Computed values

monoclinic Ti2HfMoC4 (P2/m, no. 10), using the Ti2WMoC4 cell parameters
functional: PBEsol
dimensionless electron–phonon coupling λ_el-ph: 0.596
300 K electron mean free path: 5.114 nm

orthorhombic Mo2Ru3Al2Rh (Amm2, no. 38)
functional: PBEsol
density of states within about 0.2 eV of the Fermi energy: 0.525 states/eV per atom
isotropic shear modulus μ (Hill approximation): 100.5 GPa
VRH-averaged elastic modulus E: 266.0 GPa
Voigt-Reuss-Hill Poisson ratio ν_VRH: 0.323
polycrystalline P-wave velocity: 6.316 km s⁻¹
transverse wave speed c_T in a polycrystalline solid: 3.229 km s⁻¹

tetragonal Pb5SSe3Te (I4mm, no. 107)
functional: HSE06
wavenumber of the lowest-lying optical phonon at the Brillouin zone centre (negative if imaginary): -63.31 cm-1

cubic Ti6PdIn (Pm-3, no. 200)
functional: PBEsol
enthalpy of formation: -0.27 eV atom⁻¹

antiperovskite Sc3AlC (Pm-3m)
functional: LDA
volume: 17.4 A^3/atom

cubic Ba2GaNbO6 (Fm-3m, no. 225), (111) plane strained biaxially by +1.5%
functional: PBEsol
strain energy: 6.178 meV per atom
average in-plane stress (tensile positive): 4.991 GPa

orthorhombic ordered Cd0.75Zn0.25Se (Amm2, no. 38)
functional: PET-OMat-S (machine-learned potential)
remark: without LO-TO splitting
ω_max(Γ): 183 cm-1

monoclinic AuAgS4 (P2/c, no. 13)
functional: HSE06
remark: doubtful: it includes the strain energy of another functional's geometry
enthalpy of formation: -0.01 eV atom⁻¹

BaZnSi (P63/mmc)
functional: r²SCAN
wavenumber of the lowest-lying optical phonon at the Brillouin zone centre (negative if imaginary): 66.93 cm-1

tetragonal NaN3 (I4/mcm, no. 140)
functional: PBEsol
volume: 12.5 A^3/atom

rhombohedral LiScPb2O6 (R3, no. 146)
functional: MS0
remark: doubtful
reciprocal of the direction-averaged inverse hole effective mass: 3.678 m₀

ScPd4ZnGa2 (P4/mmm)
functional: HSE06
remark: without LO-TO splitting
ω_max(Γ): 257 cm-1

rhombohedral ordered Ga0.5Al0.5Sb (R3m, no. 160), (0001) plane strained biaxially by -1.2%
functional: r²SCAN
volume: 28.7 A^3/atom

rhombohedral ordered LaAs0.5Sb0.5 (R-3m, no. 166)
functional: LDA
density of states within about 0.4 eV of the Fermi energy: 0.214 states/eV per atom

cubic TaIrSi (F-43m, no. 216), (001) plane strained biaxially by -1.5%
functional: evGW0@r²SCAN
calculated energy gap: 1.06 eV

rhombohedral MgHfF6 (R-3, no. 148), using the MgTiF6 cell parameters
functional: PBEsol
average nearest-neighbor distance ⟨d_NN⟩: 1.972 Å
average Hf-site bond length (6 nearest neighbors): 1.994 Å

YNbO4 (P2/c)
functional: PET-OMAD-S (machine-learned potential)
volume: 12.0 A^3/atom
experimental value: YNbO4 (C2/c): volume 12.22 Å³/atom (diffraction)

cubic RhNiAl2 (Fm-3m, no. 225)
functional: r²SCAN+rVV10
calculated energy gap: 0.00 eV

orthorhombic Na3Sr3Zn3Bi2As (Imm2, no. 44)
functional: r²SCAN+D4
remark: doubtful
electron effective mass m*: 0.23 m₀

trigonal SnGe4C (P3m1, no. 156)
functional: PBEsol
enthalpy of formation: 0.53 eV atom⁻¹

orthorhombic MgScCu2Ag2 (Imm2, no. 44)
functional: HSE06
density of states within about 0.4 eV of the Fermi energy: 0.421 states/eV per atom
isotropic shear modulus μ (Hill approximation): 43.26 GPa
VRH-averaged elastic modulus E: 111.6 GPa
highest zone-center phonon frequency of the computed cell: 264.8 cm-1
alloy formation enthalpy from the F-43m parent compounds MgScCu4 and MgScAg4: 22.29 meV per atom
Voigt-Reuss-Hill Poisson ratio ν_VRH: 0.289

monoclinic Li3AlGa2O6 (C2/m, no. 12)
functional: MACE-MPA-0 (machine-learned potential)
wavenumber of the lowest-lying optical phonon at the Brillouin zone centre (negative if imaginary): 150.4 cm-1

Mg2NiCu (P4/mmm)
functional: PET-OMat-S (machine-learned potential)
wavenumber of the lowest-lying optical phonon at the Brillouin zone centre (negative if imaginary): 122.7 cm-1

Ir2ZnGa (P4/mmm)
functional: LDA
volume: 13.3 A^3/atom

Pd3In (Pmm2)
functional: PBEsol
remark: without LO-TO splitting
ω_max(Γ): 209 cm-1

monoclinic ordered Sn0.5Ge0.5Se2 (C2/m, no. 12), (100) plane strained biaxially by -0.75%
functional: PET-OMAD-S+D3(BJ) (machine-learned potential)
remark: doubtful: it relaxed to a cell whose proportions differ from the given one's by over 8%; without LO-TO splitting
ω_max(Γ): 256 cm-1

cubic ZrMoZn4 (F-43m, no. 216), (111) plane strained biaxially by +1%
functional: PET-OMat-S (machine-learned potential)
remark: without LO-TO splitting
ω_max(Γ): 305 cm-1

PdAlSn (F-43m)
functional: HSE06
enthalpy of formation: -0.59 eV atom⁻¹

RhSn2 (Fm-3m), +2% biaxial strain in the (001) plane, other dimensions held
functional: PET-MAD-S 1.6 (machine-learned potential)
remark: without LO-TO splitting
ω_max(Γ): 148 cm-1

monoclinic ZnSeF (C2, no. 5), (001) plane strained biaxially by +0.8%
functional: r²SCAN
strain energy: 0.488 meV per atom
average in-plane stress (tensile positive): 0.461 GPa

orthorhombic Ga5As3Se3 (Pmm2, no. 25), using the Ga5P3Se3 cell parameters
functional: DD-r²SCANH
calculated minimum direct band gap: 1.812 eV
experimental value: unstrained Ga2.5As1.5Se1.5 (alloy, sphalerite, F-43m): band gap 1.6 eV (conductivity and Hall vs temperature)

TiWCoPt (Pmmm)
functional: HSEsol
density of states within about 0.4 eV of the Fermi energy: 0.611 states/eV per atom